Calculated properties

We ran r2SCAN on K3IrO4 [I4/mmm] and found that its mean atomic volume is 17.6 A^3/atom.
When WReO6 [Fm-3m, no. 225] is calculated with r2SCAN, the mean atomic volume is 13.4 A^3/atom.
We ran r2SCAN on RbGdHfO4 [P-42_1m, no. 113] and found that its mean atomic volume is 15.8 A^3/atom.
We ran r2SCAN+rVV10 on MgSnTe2 [R-3m, no. 166] and found that its mean atomic volume is 29.2 A^3/atom.
When YZr5GeN2Te [Pmmn, no. 59] is calculated with r2SCAN, the mean atomic volume is 18.2 A^3/atom.
When LaNb7O12 [P21/c] is calculated with r2SCAN, the mean atomic volume is 12.5 A^3/atom.
We ran r2SCAN+rVV10 on SnSe2 [I-42d, no. 122] and found that its mean atomic volume is 30.5 A^3/atom. Measurements on SnSe2 (P-3m1) find a volume of 25.73 Å³/atom (diffraction).
We ran r2SCAN on NbSn2 [I4/mcm, no. 140] and found that its mean atomic volume is 22.5 A^3/atom. In experiments on NbSn2 (Fddd), the volume is 22.19 Å³/atom (diffraction).
When MgTe2 [Pnnm] is calculated with HSEsol, the mean atomic volume is 29.4 A^3/atom. Measurements on MgTe2 (Pa-3) find a volume of 28.89 Å³/atom (diffraction).
When Cs3BiSe4 [P2_1/c, no. 14] is calculated with r2SCAN+rVV10, the mean atomic volume is 38.5 A^3/atom.
When Zr2Ti3N6 [C2/m, no. 12] is calculated with r2SCAN, the mean atomic volume is 11.2 A^3/atom.
When Li2Cu2SiTe3Se [Pnma, no. 62] is calculated with r2SCAN, the mean atomic volume is 23.5 A^3/atom.
When TaTe [P4/nmm, no. 129] is calculated with r2SCAN+rVV10, the mean atomic volume is 23.8 A^3/atom.
When Mg6Cd2Ti4O7 [P-3m1] is calculated with r2SCAN, the mean atomic volume is 11.8 A^3/atom.
We ran r2SCAN+rVV10 on Al2SbAs [P-4m2, no. 115] and found that its mean atomic volume is 25.8 A^3/atom.
We ran r2SCAN+rVV10 on BiSc2SbO8 [Cm] and found that its mean atomic volume is 12.3 A^3/atom.
When LaRu2Si2 [I4/mmm, no. 139] is calculated with r2SCAN+rVV10, the mean atomic volume is 17.7 A^3/atom.
When Na3Zn4InF12 [Im-3, no. 204] is calculated with r2SCAN+rVV10, the mean atomic volume is 12.1 A^3/atom.
We ran r2SCAN+D4 on Li14Pt5B10C10 [R-3m] and found that its mean atomic volume is 9.1 A^3/atom.
We ran r2SCAN on Ag23SnTcSb7O32 [C2] and found that its mean atomic volume is 14.1 A^3/atom.
We ran r2SCAN on LiTeOF5 [P1, no. 1] and found that its mean atomic volume is 12.9 A^3/atom.
When KCuGeP2 [I-4m2, no. 119] is calculated with r2SCAN, the mean atomic volume is 20.9 A^3/atom.
We ran r2SCAN on Ti7O6N2 [Fm-3m, no. 225] and found that its mean atomic volume is 9.8 A^3/atom.
When FeTeO3 [Pnma, no. 62] is calculated with r2SCAN+U, the mean atomic volume is 12.6 A^3/atom.
When SrLaAlTiO6 [Pmmm, no. 47] is calculated with r2SCAN, the mean atomic volume is 11.4 A^3/atom.
We ran r2SCANh on Ag2In2TeSe3 [C2, no. 5] and found that its mean atomic volume is 29.4 A^3/atom.
We ran PBEsol on Li5Nb8O16 [P-3m1] and found that its mean atomic volume is 10.7 A^3/atom.
When C2SF6 [P2_1/m, no. 11] is calculated with r2SCAN+rVV10, the mean atomic volume is 13.0 A^3/atom.
We ran r2SCAN on Zr3WRe5 [R-3, no. 148] and found that its mean atomic volume is 17.6 A^3/atom.
When BeGa2SnP4 [I-4, no. 82] is calculated with r2SCAN, the mean atomic volume is 20.1 A^3/atom.
We ran r2SCAN on AlHf2TaO8 [P2, no. 3] and found that its mean atomic volume is 11.1 A^3/atom.
We ran r2SCAN+U+rVV10 on Cu2Ti5O12 [P2_1/c, no. 14] and found that its mean atomic volume is 10.2 A^3/atom.